DFT results

## cubic Li (space group Im-3m)
PBEsol results
volume: 20.2 Å³/atom
experimental value: volume 21.05 Å³/atom (20 K, diffraction)

## tetragonal intermetallic CeCoIn5 (space group P4/mmm)
r2SCAN results
cohesive energy: 3.29 eV per atom

## rock-salt SrSe (space group Fm-3m)
vdW-DF3-opt2 results
volume: 30.2 Å³/atom
experimental value: volume 30.23 Å³/atom (diffraction)

## tetragonal Ho1 O4 P1 (space group I41/amd)
r2SCAN0 results
isotropic shear modulus: 73.2 GPa
isotropic Young's modulus: 191 GPa
isotropic Poisson's ratio: 0.308
elastic constant C11: 313 GPa
elastic constant C12: 33.4 GPa
elastic constant C13: 108 GPa
experimental value: Young's modulus 170 GPa (polycrystal, 98% dense), Poisson's ratio 0.299 (polycrystal, 98% dense)